Computed values

With HSE06@PBE, we obtain for an atomically thin sheet of MgHgI₄ in P2₁/m (1 layer) a VBM depth below vacuum of 6.78 eV.
Calculations on MnFeNi2Pt4 in I4/mmm with r2SCAN (remark: doubtful: the cell and its end members may not have kept one structure) yield an alloy formation enthalpy from the Fm3̄m parent compounds MnFeNi₆ and MnFePt₆ of -62.47 meV atom⁻¹.
Calculations on Al₂NP (112̄0) in P3m1 (6.9 Å film) with r2SCAN yield a calculated smallest valence-to-conduction band gap at the same k-point of 1.991 eV.
With rev-vdW-DF2, we obtain for CdI2-type FeBr₂ an electronic density of states near the Fermi level (within about 0.2 eV) of 0.942 states/eV per atom, an average electron speed at the Fermi level of 1.229 10⁵ m/s, a degree of spin polarisation around E_F of -100 % and a highest spin moment of any atom of 3.451 Bohr magnetons. As measured, it has an ordered moment of 4.4 μB (CdI2-type, for Fe).
With PBEsol, we obtain for BaSrZrRuO₆ in Pmmm (remark: doubtful: the cell and its end members may not have kept one structure) an alloy formation enthalpy from the P4/mmm parent compounds Sr₂ZrRuO₆ and Ba₂ZrRuO₆ of 2.954 meV atom⁻¹.
Calculations on GeSi₃ in P3m1 with PBEsol yield a cell volume per atom of 20.7 A^3/atom.
Calculations on KNaSe in Pnma with HSE06@PBE yield a calculated bandgap of 2.87 eV.
With PET-OMAD-S (machine-learned potential), we obtain for BiSbV₂O₈ in P422 a cell volume per atom of 12.1 A^3/atom.
Calculations on Fe₄Co in R3̄m with EAM (force field) yield a cell volume per atom of 11.6 A^3/atom.
Calculations on zinc-blende GaSb in F-43m with PBEsol (remark: doubtful: the k-mesh, or the interpolation on it, may be too coarse) yield a G_VRH of 27.00 GPa, a Young's modulus (Voigt–Reuss–Hill average) of 68.15 GPa, a second-order elastic constant C11 of 75.44 GPa, a second-order elastic constant C12 of 33.91 GPa, a second-order elastic constant C44 of 32.18 GPa and a Hill-averaged Poisson ratio of 0.262. In experiments on it, the shear modulus is 34.2 GPa (isotropic average of measured elastic constants), the Young's modulus is 88 GPa (zincblende, isotropic polycrystal average), the C11 is 88.34 GPa (cubic), the C12 is 40.3 GPa (at 298 K, from ultrasonic wave velocities), the C44 is 43.2 GPa (ZnS type, single crystal, adiabatic) and the Poisson's ratio is 0.3 (sphalerite).
With PBE, we obtain for InCl (001) in Cmcm (15.8 Å film) a calculated bandgap of 1.79 eV.
Calculations on the point defect Va(Se)⁰ (6-fold site) in Ti₃Se₄ in P6₃/m (28-atom cell, Se-rich) with PBEsol yield a formation enthalpy of 3.72 eV.
With PET-OMAD-S (machine-learned potential), we obtain for CaMgC4 in Cm (remark: without LO-TO splitting) a highest phonon wavenumber at q = 0 (without LO–TO splitting) of 1869 cm-1.
With PBE+rVV10L, we obtain for MgMnTe₂ in P4̄m2 a highest spin moment of any atom of 4.134 Bohr magnetons.
With r2SCAN, we obtain for an atomically thin sheet of ZrNCl in R3̄m (2 layers) a hole effective mass (harmonic mean over directions) of 1.374 m_e.
With rVV10, we obtain for NbV in Cmmm an electronic density of states near the Fermi level (within about 0.2 eV) of 1.644 states/eV per atom and an average electron speed at the Fermi level of 3.914 10⁵ m/s.